DFT-PBEsol run on Ga4PAs3 (space group P3m1, #156), neutral P-on-As antisite defect (PAs) (site 2 of 6), periodic cell with 48 atoms finished: calculated widest gap near the Fermi level = 0.521 eV, calculated gap between filled and empty levels = 0.521 eV [experiment: Ga4PAs3 (alloy, F-43m): band gap 1.72 eV (film, photoluminescence)]